PBE gives NiPd (space group P-3m1) a net spin moment of 0.51 μB/atom.
PBEsol gives BaCoSO (space group Cmcm) a net spin moment of 0.71 μB/atom.
HSE06 predicts that MnSe (space group R-3m) (+2% biaxial strain in the (0001) plane) has a net spin moment of 0.00 μB/atom.
PBEsol gives L12 MnZn<sub>3</sub> (spins alternating (110) planes) a net spin moment of 0.00 μB/atom.
LDA gives Mn<sub>3</sub>Ni<sub>2</sub>AgP<sub>3</sub> (space group Amm2) (-1.6% biaxial strain in the (001) plane) a net spin moment of 0.63 μB/atom.
r2SCAN gives an isolated sheet of Zr<sub>2</sub>VWSe<sub>8</sub> (+3.6% biaxial strain in its plane) (remark: not the ground state; doubtful) a net spin moment of 0.25 μB/atom.
PBEsol gives Pb<sub>2</sub>FeTaO<sub>6</sub> (space group Pmm2) (+1% biaxial strain in the (010) plane) (remark: not the ground state) a net spin moment of 0.45 μB/atom.
r2SCAN predicts that Mn<sub>3</sub>Fe<sub>3</sub>Sn<sub>2</sub> (space group P-6m2) (-3% biaxial strain in the (0001) plane) has a net spin moment of 1.96 μB/atom.
PBEsol gives CsMnI<sub>3</sub> (space group P6<sub>3</sub>/mmc) (+2% biaxial strain in the (0001) plane) a net spin moment of 0.00 μB/atom.
PBEsol predicts that ScBiFe<sub>2</sub>O<sub>6</sub> (space group R3) has a net spin moment of 0.00 μB/atom.
PBE gives SrCr<sub>9</sub>P<sub>5</sub> (space group P6<sub>3</sub>/mmc) a net spin moment of 0.06 μB/atom.
PBE predicts that FeSb (space group P63/mmc) (spins ferromagnetic) has a net spin moment of 0.63 μB/atom.
r2SCAN predicts that Co<sub>6</sub>AgNi (space group P-6m2) has a net spin moment of 1.46 μB/atom.
PBE predicts that cubic Fe<sub>3</sub>O<sub>4</sub> (remark: not the ground state) has a net spin moment of 1.93 μB/atom. In experiments on Fe3O4 (Fd-3m), the saturation moment per atom is 0.57 μB (inverse spinel).
PBEsol predicts that VMnB<sub>2</sub> (space group Amm2) has a net spin moment of 0.33 μB/atom.
PBE predicts that MoFe<sub>3</sub>B<sub>3</sub> (space group Cmcm) has a net spin moment of 0.71 μB/atom.
PBE+U predicts that Eu<sub>2</sub>AgSi<sub>3</sub> (space group Fddd) has a net spin moment of 2.37 μB/atom.
PBE+U gives CaCoMnO4 (space group Pnma) a net spin moment of 0.00 μB/atom.
LDA gives MnFeSe<sub>2</sub> (space group P-4m2) (-1.2% biaxial strain in the (001) plane) a net spin moment of 0.42 μB/atom.
revPBE gives a sheet of NiPS3 (remark: not the ground state) a net spin moment of 0.40 μB/atom.
r2SCAN predicts that RbCrW2O8 (space group P-3m1) has a net spin moment of 0.25 μB/atom.
r2SCAN gives MnBi (space group P6<sub>3</sub>/mmc) (spins ferromagnetic) a net spin moment of 1.89 μB/atom. In the lab, MnBi (P63/mmc) shows a net moment of 2.05 μB/atom (at 5 K, by magnetometry, on a single crystal).
LDA predicts that Mn2AuAl (space group Pmmm) (+0.75% biaxial strain in the (001) plane) has a net spin moment of 1.40 μB/atom.
PBEsol gives BeFeNi<sub>2</sub> (space group P4/mmm) a net spin moment of 0.78 μB/atom.